DFT results

We ran HLE17 on the (110) Mg<sub>2</sub>TaN<sub>3</sub> surface in C2/c, monoclinic (t<sub>film</sub> = 9.9 Å) and found that its theoretical band gap is 2.3 eV.
When the (100) FeRhCo<sub>2</sub> surface in I-4m2, tetragonal (t<sub>film</sub> = 3.6 Å) is calculated with r²SCAN+rVV10, the theoretical band gap is 0.0 eV.
We ran HSE06 hybrid DFT on the (001) surface of Ti2Ga in Cmcm (6.8 Å film) and found that its theoretical band gap is 0.0 eV.
When the (100) Ru<sub>2</sub>AlP surface in Cmcm, orthorhombic (t<sub>film</sub> = 7.7 Å) is calculated with SOGGA, the theoretical band gap is 0.0 eV.
When Rh3Sn in Fmmm is calculated with HSE06 hybrid DFT, the theoretical band gap is 0.0 eV.
We ran HSE06 hybrid DFT on the (110) AgCu<sub>2</sub> surface in I4/mmm, tetragonal (t<sub>film</sub> = 5.7 Å) and found that its theoretical band gap is 0.0 eV.
We ran HSE06 hybrid DFT on Ir<sub>8</sub>Ag<sub>5</sub>Rh in Amm2, orthorhombic and found that its theoretical band gap is 0.0 eV.
When La<sub>2</sub>Cu<sub>3</sub>Al in P6<sub>3</sub>/mmc, hexagonal is calculated with HSE06 hybrid DFT, the theoretical band gap is 0.0 eV.
We ran rMS-RPBEl on the (110) Rh<sub>3</sub>PtAl<sub>4</sub> surface in P4/mmm, tetragonal (t<sub>film</sub> = 10.4 Å) and found that its theoretical band gap is 0.0 eV.
When BaSr<sub>2</sub>Au<sub>3</sub>In<sub>9</sub> in Fmm2, orthorhombic is calculated with HSE06 hybrid DFT, the theoretical band gap is 0.0 eV.
When the (0001) surface of Y2Pt6P in R-3m (22.7 Å film) is calculated with HSE06 hybrid DFT, the theoretical band gap is 0.0 eV.
When the (10-10) surface of AgAlO2 in P63/mmc (7.5 Å film) is calculated with SG4, the theoretical band gap is 1.1 eV. In experiments on bulk AgAlO2 (Pna21), the band gap is 2.83 eV.
When the (110) silver astatide surface in F-43m, cubic (t<sub>film</sub> = 14.1 Å) is calculated with HISS (remark: doubtful: the cells may differ in a second way, such as a distortion that only some of them made, so their differences needn't come from the stated change), the theoretical band gap is 2.1 eV.
We ran HSEsol on ordered K<sub>0.2</sub>Na<sub>0.8</sub>I in I4/mmm, tetragonal and found that its theoretical band gap is 4.4 eV.
We ran DFT-LDA on ScCuSSe in C2/m, monoclinic and found that its theoretical band gap is 0.7 eV.
When the (100) surface of PuOF in P4/nmm (7.8 Å film) is calculated with HSE06 hybrid DFT (remark: doubtful), the theoretical band gap is 2.0 eV.